Computed values

cubic potassium bismuth niobium oxide (KBiNb₂O₆) (Fm3̄m) by MACE-MPA-0 (machine-learned potential) (remark: without LO-TO splitting) → highest zone-center phonon frequency 691 cm⁻¹
monoclinic Ag₃Cu₃Sn₂ intermetallic (Pm) by PET-OMat-S (machine-learned potential) → formation energy 0.0 eV per atom
beta-trisilicon tetranitride, P63/m symmetry prior to optimization by HSE06@PBE → calculated band gap 5.7 eV [lab value: Si3N4 (amorphous): band gap 5.0 eV (stoichiometric)]
L12 Au₃Cu by GGA-PBE → volume 17 Å³ per atom [lab value: volume 17.07 Å³/atom (diffraction)]
beta-NiMn, under biaxial strain of -1% in the (001) plane by MEAM (force field) (remark: without LO-TO splitting) → highest zone-center phonon frequency 308 cm⁻¹
monoclinic hafnium zirconium vanadium sulfide (HfZrV₂S₈) (P2/m), ferromagnetic configuration by LDA (VWN) → density of states within about 0.4 eV of the Fermi level 0.555 states/eV per atom, spin polarisation near the Fermi level 40.30 %, largest spin moment on one atom 0.769 μB
trigonal B₄Al₂N₅P (P3m1) by r²SCAN (remark: doubtful) → density of states within about 0.4 eV of the Fermi level 0.063 states/eV per atom
tetragonal calcium scandium niobium oxide (Ca₂ScNbO₆) (P4/mmm) by r²SCAN → formation energy -3.3 eV per atom
orthorhombic iron nickel oxide (Fe₂Ni₂O) (Cmmm), [001] axis strained uniaxially by -0.75% by GGA-PBEsol → lattice constant a 6.168 Å, lattice constant b 6.627 Å, lattice constant c 2.576 Å, density 7.730 g/cm³, mean distance to the nearest neighbour 1.966 Å, shortest distance from Ni to its first shell of neighbours 1.913 Å
rock-salt lanthanum monoarsenide, under biaxial strain of -1.5% in the (110) plane by GGA-PBE → density 6.091 g/cm³, mean distance to the nearest neighbour 3.051 Å, shortest distance from La to its first shell of neighbours 3.051 Å, longest distance from La to its first shell of neighbours 3.091 Å, strain normal to the (110) plane 1.073 %
orthorhombic HgSO₄ (mercury(II) sulfate) (Pmn2₁) by GGA-PBE → density 5.875 g/cm³ [lab value: density 6.47 g/cm³ (rhombic, 293 K)]
monoclinic Sn₄S₅Se₂Te (Cm) by PET-MAD-S 1.6 (machine-learned potential) (remark: without LO-TO splitting) → highest zone-center phonon frequency 308 cm⁻¹